Simulation summary

AlScSe3 [R3m, #160] | rev-vdW-DF2 | volumetric mass density: 4.22 g/cc | energy above the convex hull of competing phases: 21 meV atom⁻¹
TiPN3 [Cc, #9] | r²SCAN | optical dielectric constant: 5.69 | frequency of the softest optical mode at the Brillouin-zone center: 157 cm-1 | highest optical phonon frequency for q → 0 including the nonanalytic term: 1355 cm-1
NiTb2BaO5 [Immm, #71] | r²SCAN | fully quasi-harmonic mean linear thermal expansivity at T = 300 K computed with r2SCAN: 12.1 ppm/°C | fraction of the positive contribution to thermal expansion canceled by modes with negative Grüneisen parameters at 300 K (r2SCAN): 0.0 %
LiAsP2O7 [P-1] | r²SCAN | volumetric mass density: 2.73 g/cc | energy above the convex hull of competing phases: 61 meV atom⁻¹ | E_coh: 4.91 eV per atom
orthorhombic TaLaO4 | r²SCAN | low-frequency dielectric constant: 48 [measured: TaLaO4 (monoclinic P21/c): static permittivity = 21.2 (ceramic, 300 K, infrared reflectivity fit)]
CoKRbH5 [Pmmm, #47] | r²SCAN | formation energy per atom: -0.2 eV per atom
WO3 [Pm, #6] | r2SCAN+U | formation energy per atom: -2.2 eV per atom [measured: WO3 (P21/c): formation enthalpy = -847.9 kJ/mol (298 K)]
Li2MgGeS4 [I-4] | HSE06 | calculated direct gap E_g^dir: 4.17 eV
SrY3Mg2 [P6/mmm] | PBEsol | volumetric mass density: 3.26 g/cc | electronic density of states at the Fermi level N(E_F): 1.52 per eV per atom
Al4Si7P5 [P-4m2, #115] | r²SCAN | volumetric mass density: 2.38 g/cc | energy above the convex hull of competing phases: 53 meV atom⁻¹ | E_coh: 4.35 eV per atom | electronic density of states at the Fermi level N(E_F): 0.17 per eV per atom
BaLaSbSe [F-43m] | r²SCAN | formation energy per atom: -1.9 eV per atom
PbIn [P4/mmm, #123] | r²SCAN | V/N: 29 Å3/atom
Mg3LaN3 [P63/m, #176] | HSE06 | formation energy per atom: -0.8 eV per atom
HfCdBi2O6 [R3, #146] | HSE06 | calculated band gap: 4.2 eV
SrBrCl [P-62m, #189] | r2SCAN, quasi-harmonic to first order | mean linear thermal expansion coefficient at 300 K from r2SCAN: 26.6 ppm/°C | r2SCAN-calculated mean Grüneisen constant at 300 K: 2.07
SrGa6Al2 [P4/mmm] | r2SCAN+rVV10 | volumetric mass density: 5.45 g/cc | E_coh: 3.22 eV per atom | electronic density of states at the Fermi level N(E_F): 0.371 per eV per atom